Q: What does r²SCAN give for ordered Sn0.25Ge0.75 in I-42d (remark: without LO-TO splitting)?
A: The highest optical phonon frequency at Γ is 276 cm^-1.

Task: estimate the SevenNet-l3i5 (machine-learned potential) result for NiWO4 (nickel(II) tungstate) in P2/c (+3% biaxial (100) strain at constant perpendicular cell length) (remark: not the ground state; without LO-TO splitting).
Answer: highest optical phonon frequency at Γ 820 cm^-1
When unstrained NiWO4 (monoclinic wolframite, P2/c) is measured, the highest zone-centre phonon is 892 cm⁻¹ (single crystal, 300 K, polarized Raman scattering).

Q: What does r²SCAN give for Zr8AlIn in P4/m (remark: without LO-TO splitting)?
A: The highest optical phonon frequency at Γ is 282 cm^-1.

Q: What does PET-OMat-S (machine-learned potential) give for ZrZnGa2 in P4/mmm (remark: without LO-TO splitting)?
A: The highest optical phonon frequency at Γ is 231 cm^-1.